Calculated properties

Within GGA-PBEsol, SrMgPdSi2 (F222) is found to have a theoretical band-gap energy of 0.0 eV.
PtHgCl6 (C2/m) (uniaxial [001] strain of +3%) was studied in HSE06+D3, where its theoretical band-gap energy equals 2.6 eV.
In the lab, unstrained Ta2Se (P4/nmm) shows a band gap of 0 eV (a metal, no gap). Ta2Se (P4/nmm) (+1% biaxial strain in the (001) plane) was studied in rVV10, where its theoretical band-gap energy equals 0.0 eV.
Within r2SCAN meta-GGA, Zn2Be3SeTe4 (R3m) (uniaxial [11-20] strain of -0.75%) is found to have a theoretical band-gap energy of 1.6 eV.
C5Ge2Si3 (Imm2) was studied in r2SCAN meta-GGA, where its theoretical band-gap energy equals 0.0 eV.
Ruddlesden-Popper barium orthostannate (uniaxial [110] strain of +2%) was studied in r2SCANh+SOC, where its theoretical band-gap energy equals 4.2 eV.
Within HISS, GaRuMg (Pmmm) ((100) in-plane biaxial strain of +2.4%) is found to have a theoretical band-gap energy of 0.0 eV.
Ru3Hf5 (P4/mmm) was studied in PBEsol+DMFT, where its theoretical band-gap energy equals 0.0 eV.